First-principles data

In experiments on unstrained SnS (Pnma), the volume is 24.54 Å³/atom (diffraction). According to PBEsol, orthorhombic SnS [No. 62] (uniaxial [010] strain of -1.5%) has a mean atomic volume of 23.4 A^3/atom. At the PBEsol level, BaGa2S2Te2 [Cccm] shows an aggregate shear-wave velocity V_S of 1.837 km/s and an elastic Debye temperature θ_D of 195.5 K. At the AM05 level, LaCu₂Ga₃ [No. 191] (remark: without LO-TO splitting) shows a highest phonon wavenumber at q = 0 (without LO–TO splitting) of 277 cm-1. At the PET-MAD-S 1.6 (machine-learned potential) level, La₃Ti₃Al₂C₂ [No. 69] shows an elastic Debye temperature θ_D of 346.5 K. At the HSE06 level, Ba2CaNbO6 [C2/m] shows an electronic density of states near the Fermi level (within about 0.2 eV) of 0.720 states/eV per atom. At the LDA level, Hf2InC MAX phase [P63/mmc] (at 4 GPa) shows a mean atomic volume of 16.4 A^3/atom. According to r2SCAN-L, Hf₂TaWSi₂ [No. 115] (remark: doubtful: the cell and its end members may not have kept one structure) has an alloy formation enthalpy from the P4/nmm parent compounds HfTaSi and HfWSi of -30.53 meV per atom. According to PBEsol, Cd3Zn3S2Se4 [P3m1] has an elastic Debye temperature θ_D of 230.4 K.